Computed values

Formula & Space group & Case & Method & Result & experiment \\
\hline
(110) NaRbHI surface & P4mm, No. 99 & film 6.1 angstroms in thickness & DFT (PBE) & computed smallest direct gap 3.244 eV & - \\
fcc Ir & Fm-3m & (110) surface, 8.2 Å film & DFT (PBEsol) & density of states within about 0.2 eV of the Fermi level 1.173 states/eV per atom & - \\
B20 NiSi & P213 & (001) surface, 11.2 Å film & optB88-vdW & computed band gap 0.0 eV & bulk NiSi (Pnma): band gap 0 eV (metallic, no gap) \\
GaLiS₂ & P3̄m1, No. 164 & - & HSE06@PBE & computed smallest direct gap 2.988 eV & GaLiS2 (orthorhombic Pna21): band gap 4.15 eV (single crystal, optical absorption) \\